CaCuO2 [P4/mmm] was studied in GGA-PBE, where its formation enthalpy equals -1.74 eV/atom. tetragonal ordered Sc₀.₅Ga₀.₅N [P4/mmm] (using the ScAlN₂ cell parameters) was studied in GGA-PBEsol (remark: without LO-TO splitting), where its ω_max(Γ) equals 606 cm-1. monoclinic Al₂Ga₂PSb₃ [Pm] (+2.25% biaxial strain parallel to (001)) was studied in MACE-MPA-0+D3(BJ) (machine-learned potential) (remark: without LO-TO splitting), where its ω_max(Γ) equals 388 cm-1. Within PET-OMat-S (machine-learned potential), cubic CuNi₂Sb [Fm3̄m] is found to have a Voigt–Reuss–Hill shear modulus of 25.75 GPa, a VRH-averaged elastic modulus E of 72.98 GPa, a C11 of 149.8 GPa, a C12 of 144.8 GPa, a C44 of 74.32 GPa and a Poisson's ratio (Voigt–Reuss–Hill average) of 0.417. 15R-carborundum was studied in GGA-PBE, where its a equals 3.094 Å, its c-axis length equals 37.96 Å, its volumetric mass density equals 3.174 g/cc and its nearest-neighbor distance averaged over all atoms equals 1.894 Å. As measured, SiC (R3m) has a = 3.073, c = 37.7 Å (15R, hexagonal axes) and a density of 3.21 g/cm³ (15R). Within GLLB-SC, paraelectric LN [R3̄c] (-3% biaxial strain parallel to (112̄0)) is found to have a calculated bandgap of 4.86 eV. When unstrained LiNbO3 (trigonal, R3c) is measured, the band gap is 4.0 eV. HfTi2N3 [Immm] (+2.4% uniaxial strain along [100]) was studied in GGA-PBE, where its a equals 3.162 Å, its cell parameter along the b axis equals 4.344 Å, its c-axis length equals 9.189 Å, its volumetric mass density equals 8.322 g/cc, its nearest-neighbor distance averaged over all atoms equals 2.161 Å and its minimum first-shell distance around Ti equals 2.156 Å. Within GGA-PBE, cubic scandium trifluoride [Pm3̄m] is found to have an a of 4.070 Å, a volumetric mass density of 2.511 g/cc and a nearest-neighbor distance averaged over all atoms of 2.035 Å. In the lab, it shows a = 4.013 Å (300 K, diffraction) and a density of 2.5 g/cm³. Within B3PW91, hexagonal indium(II) sulfide [P6̄m2] (biaxially strained by +3% in the (0001) plane, cell otherwise fixed) is found to have a calculated direct gap Eg,dir of 1.409 eV. Experiment gives unstrained InS (Pnnm) a smallest direct gap of 2.44 eV (single crystal, 300 K, optical measurements). Within PET-MAD-S 1.6 (machine-learned potential), FeSi-type ruthenium monosilicide is found to have a longitudinal sound speed in the polycrystalline material of 5.588 km s⁻¹, an aggregate shear-wave velocity VS of 2.923 km s⁻¹ and a Debye temperature from elastic constants of 412.8 K. Within MACE-MPA-0 (machine-learned potential), Ga3AlAs4 [I-42m] (remark: without LO-TO splitting) is found to have an ω_max(Γ) of 329 cm-1. Within MACE-MPA-0 (machine-learned potential), alpha-trisilicon tetranitride (biaxially strained by -2.4% in the (101̄0) plane, cell otherwise fixed) is found to have an energy difference ΔE with respect to the unstrained lattice of 22.25 meV atom⁻¹ and a mean biaxial stress (tension positive) of -14.63 GPa. tetragonal Co₂FeNi [P4/mmm] was studied in PET-OMat-S (machine-learned potential), where its lowest optical phonon frequency at Γ (imaginary shown as negative) equals 184.3 cm-1. CaBaHfZrO6 [Pm] (+2% uniaxial strain along [100]) was studied in r2SCAN meta-GGA, where its first-shell O bond distance (max.) equals 2.262 Å and its mean lateral strain ε_lat equals -0.421 %. Within GGA-PBEsol, tetragonal hafnium dioxide [P4₂/nmc] (+1.5% [001]/[100] shear strain) is found to have an energy difference ΔE with respect to the unstrained lattice of 0.230 meV atom⁻¹ and a shear stress of 0.449 GPa. Within HSE06@PBE, cubic cesium tin tribromide [Pm3̄m] (+2% axial strain along [110] at fixed cross-section) is found to have a calculated bandgap of 1.29 eV.